DFT results

compound, symmetry, case, theory, remark, result, experiment
Ge2NbSc2Ti, "P-4m2, #115", -, PBEsol, -, average volume per atom 18.2 A^3/atom, -
RuSbAs, P21/c, -, PET-OMAD-S (machine-learned potential), -, K0 117 GPa, -
ordered Rb0.5K0.5CaAs, "P4mm, #99", -, r2SCAN, -, density ρ 2.859 g/cm3; average nearest-neighbor distance 3.109 Å; lattice constant a 5.134 Å; c-axis length 7.813 Å; mean distance between the arsenic site and the 4 closest atoms 2.960 Å, -
MoS8SnW2, "P3m1, #156", -, HSE06, -, calculated band gap Eg 0.51 eV, -
TiOsTe, F-43m, -, r2SCAN, -, density ρ 10.52 g/cm3; average nearest-neighbor distance 2.656 Å; lattice constant a 6.135 Å; mean distance between the osmium site and the 8 closest atoms 2.656 Å, -
HfNiPdPt, "Pmmm, #47", -, PBEsol, -, heat of formation -0.84 eV per atom, -
ordered Hf0.5Zr0.5WSi2, "Pm, #6", -, TM, -, density of states within about 0.2 eV of the Fermi energy 0.259 states/eV per atom, -
N6Sr, "Fddd, #70", -, PET-MAD-S 1.6 (machine-learned potential), -, average volume per atom 15.0 A^3/atom, -
AuGaSe2, "C2, #5", -, LDA, -, calculated Eg (direct) 1.611 eV, -
PtGe (platinum monogermanide), "C2/m, #12", at 2 GPa, HSE12, -, density of states within about 0.2 eV of the Fermi energy 0.289 states/eV per atom, -
Al3Fe2, "I4/mmm, #139", -, AM05, -, magnetic moment per atom 0.05 μB per atom, -
Ge3Pb5, P-43m, -, LDA, -, heat of formation 0.28 eV per atom, -
Cd2H6Sr, "P-31m, #162", -, r2SCAN, -, heat of formation -0.02 eV per atom, -
Hg2PbS5SeZn3, "Cm, #8", -, r2SCAN, -, average volume per atom 23.7 A^3/atom, -
HfNb3PdIn, P1, -, PBEsol, doubtful: the cell and its end members may not have kept one structure, ΔE_mix vs. Cmmm Nb4PdIn and Cmmm Hf4PdIn 29.60 meV atom⁻¹, -
AgNi3, "C2/m, #12", -, r2SCAN, -, average volume per atom 12.3 A^3/atom, -
ordered VOI0.5Br1.5, "P1, #1", -, optB88-vdW, -, max. atomic spin moment ms 1.039 Bohr magnetons, -
InAs (indium monoarsenide), "I4/m, #87", -, HSE06, doubtful, density of states within about 0.2 eV of the Fermi energy 0.406 states/eV per atom, -
AlTaO4 (aluminum orthotantalate), "I41md, #109", -, MACE-MPA-0 (machine-learned potential), -, average volume per atom 10.6 A^3/atom, AlTaO4 (C2/m): volume = 11.73 Å³/atom (diffraction)
BaS3Sn, "C2/m, #12", -, HSEsol, -, minimum optical phonon frequency ω_min at the Γ point (imaginary modes negative) 47.77 cm-1, -
O4Pb2V, "I4/mmm, #139", -, rMS-RPBEl, -, average volume per atom 13.9 A^3/atom, -
Ba2AlTaO6 (barium aluminum tantalate), "Fm-3m, #225", at 2 GPa, LDA, -, average volume per atom 12.1 A^3/atom, -
PdScSi, "P-6m2, #187", -, PET-OMAD-S (machine-learned potential), -, heat of formation -1.01 eV per atom, -
ordered Cs0.5K0.5MgP, "P4mm, #99", -, vdW-DF2, -, average volume per atom 29.2 A^3/atom, -